CoTi4Se8 in C2/m by DFT (LDA) → density of states within about 0.4 eV of the Fermi level 0.534 states/eV per atom, spin polarisation near the Fermi level -8.53 %, largest spin moment on one atom 0.822 μB
C2H6Cl5TaTe in Cmc2_1, [010]–[001] shear strain: +3.6% by revPBE0 → calculated smallest direct gap 3.569 eV
orthorhombic SnTi3, (001)-plane biaxial strain: -3% by DFT-HSE06 → calculated band gap 0.00 eV
Ti5Rh3 in Im-3m by WC → density of states within about 0.2 eV of the Fermi level 1.124 states/eV per atom
SrAg2GeS2Se2 in C2 by PET-OMAD-S (machine-learned potential) → volume 23.2 Å³ per atom
Hg4MgS5 in P3m1, P3m1 site ordering, fraction of unlike pairs = 10% by DFT-r2SCAN → volume 25.5 Å³ per atom
pyrite-type platinic oxide, (111)-plane biaxial strain: -2.4% by DFT-HSE06 → calculated band gap 1.05 eV [experiment: PtO2 (P-3m1): band gap = 1.3 eV (film, optical)]
Sn5SSe3Te in I4mm by DFT-HSE06 → calculated smallest direct gap 0.393 eV